1. AsCuS$_2$ (P3m1): PBEsol Debye temperature from elastic wave velocities 364.1 K
2. HfTaNi$_6$ (P$\bar{6}$m2), -1% (11$\bar{2}$0) biaxial strain: PBEsol perpendicular strain ε$_⊥$ along the (11$\bar{2}$0) normal 0.842 %
3. BaSrZr2O6 (P4/mmm), +5.4% shear strain between [100] and [001]: r2SCAN conduction-band effective mass 0.50 m_0
4. antimony tritelluride (Sb$_2$Te$_3$), sheet, uniaxial strain of -0.8% parallel to the shortest primitive vector: WC calculated bandgap 0.65 eV
5. CuPt-ordered InGaP$_2$, +0.5% axial strain in the [0001] direction: PBEsol orientationally averaged effective hole mass (harmonic average) 0.155 m_0, E$_{strained}$ − E$_{unstrained}$ 0.211 meV atom⁻¹, uniaxial stress (+ tensile, − compressive) 0.658 GPa
6. Ba3Au2 (R-3), at 2 GPa: r2SCAN electronic density of states near the Fermi level (within about 0.4 eV) 0.831 states/eV per atom
7. TaNb$_3$N$_4$ (Pmm2): r2SCAN (remark: doubtful: it includes the strain energy of another functional's geometry) heat of formation -1.34 eV/atom
8. cadmium metagermanate (CdGeO$_3$) (R$\bar{3}$c): r2SCAN mean atomic volume 10.4 Å^3/atom [measured: CdGeO3 (C2/c): volume = 12.98 Å³/atom (diffraction)]